ordered CoAl0.5Ga0.5Ge (No. 14), (2,2) superlattice / r²SCAN / volumetric mass density: 6.983 g cm⁻³ / nearest-neighbor distance averaged over all atoms: 2.375 angstrom / unit-cell edge length a: 7.907 angstrom / b lattice parameter: 5.583 angstrom / lattice parameter c: 7.754 angstrom / angle β between the conventional lattice vectors a and c: 90.01 degrees
MnSe (No. 194) / MACE-MPA-0 (machine-learned potential) (remark: not the ground state) / mean atomic volume: 20.1 Å3/atom [expt.: MnSe (P63mc): volume = 24.70 Å³/atom (diffraction)]
NpO2F2, sheet / SevenNet-0 (machine-learned potential) (remark: doubtful: it includes the strain energy of another functional's geometry) / formation energy from the elements: -2.96 eV/atom
FeCoPt2Ni2 (P-6m2), 1 + 1 superlattice / WC (remark: doubtful) / MAE (positive for easy axis): -2.227 meV per atom / MAE density (easy axis if positive): -28.93 MJ/m³
Mn2Al4GaGe (No. 164), (2,2) superlattice / EV93 / net spin moment: 0.18 Bohr magnetons per atom
BaSrO2 (P-6m2), 3 + 3 superlattice / LDA (VWN) / theoretical bandgap: 2.53 eV
RuIrNi4Al2C (No. 99), (1,1) superlattice / LDA / mean atomic volume: 11.3 Å3/atom
TiIr (P4/mmm) / vdW-DF3-opt1 / average DOS within approximately ±0.4 eV of the Fermi level: 0.954 states/eV per atom
La2NiPtGe4 (No. 38), (1,1) superlattice / SevenNet-l3i5 (machine-learned potential) / isotropic shear modulus μ (Hill approximation): 27.81 GPa / Hill-averaged Young's modulus: 75.35 GPa / Γ-point frequency of the computational cell's topmost phonon branch: 228.5 cm-1 / Voigt-Reuss-Hill Poisson ratio ν_VRH: 0.354 / vL (polycrystal): 3.861 km s⁻¹ / aggregate shear-wave velocity VS: 1.834 km s⁻¹
TiPd2 (No. 139) / LDA / average DOS within approximately ±0.4 eV of the Fermi level: 0.654 states/eV per atom
Mg2Hg4S4TeSe (No. 8) / PET-OMat-S (machine-learned potential) / bulk modulus: 45 GPa
Pd2Te (No. 194) / LDA / mean atomic volume: 18.4 Å3/atom
ordered Hf0.5Ti0.5PdNiAl (No. 31), (2,2) superlattice / MACE-MPA-0 (machine-learned potential) (remark: doubtful: it relaxed to a cell whose proportions differ from the given one's by over 8%) / isotropic shear modulus μ (Hill approximation): 33.08 GPa / Hill-averaged Young's modulus: 92.31 GPa / Voigt-Reuss-Hill Poisson ratio ν_VRH: 0.395 / vL (polycrystal): 4.713 km s⁻¹ / aggregate shear-wave velocity VS: 1.961 km s⁻¹ / ΘD (elastic): 269.4 K
ZnSnGePBi (No. 1) / PET-MAD-S 1.6 (machine-learned potential) / ΘD (elastic): 198.2 K
Cu3Au-type PtCu3 / GGA-PBEsol / average DOS within approximately ±0.4 eV of the Fermi level: 0.475 states/eV per atom
ordered Pd3Al0.5In0.5 (No. 166), (2,2) superlattice / HSE / theoretical bandgap: 0.00 eV